Compound, Symmetry, System, Theory, Remark, Result, experiment
CO2, Pbcn, -, SCAN+rVV10, doubtful, reciprocal of the direction-averaged inverse hole effective mass 3.668 m_e, -
CaPb2Hf3O9, Cmmm, at 3 GPa, DFT (PBEsol), doubtful, reciprocal of the direction-averaged inverse hole effective mass 1.630 m_e, -
iron disilicide, Cmce, pressure: 4 GPa, r2SCAN meta-GGA, -, reciprocal of the direction-averaged inverse hole effective mass 0.265 m_e, FeSi2 (Cmce) at ambient pressure: hole mass 0.9 m_e (multi-band fit to Udono's measured conductivity)
wurtzite boron phosphide, P63mc, shear strain of +2.25% between the [1-100] and [11-20] directions, mBEEF, -, reciprocal of the direction-averaged inverse hole effective mass 0.356 m_e; energy relative to the unstrained structure 3.469 meV/atom; tangential stress 4.296 GPa, -
CdZn5S6, R3, "+4.5% uniaxial strain along [11-20], other dimensions held", DFT (PBEsol), -, reciprocal of the direction-averaged inverse hole effective mass 0.409 m_e; energy relative to the unstrained structure 13.70 meV/atom; uniaxial stress σ (positive in tension) 4.945 GPa, -
C8H7NO2, P21, -, r2SCAN+D3(BJ), doubtful, reciprocal of the direction-averaged inverse hole effective mass 2.245 m_e, -
LiNbFeSn, F-43m, -, r2SCAN meta-GGA, -, reciprocal of the direction-averaged inverse hole effective mass 0.862 m_e, -
LaCdPS, R-3m, +5.4% shear strain between [0001] and [1-100], r2SCAN meta-GGA, -, reciprocal of the direction-averaged inverse hole effective mass 0.786 m_e; energy relative to the unstrained structure 7.212 meV/atom; tangential stress 1.711 GPa, -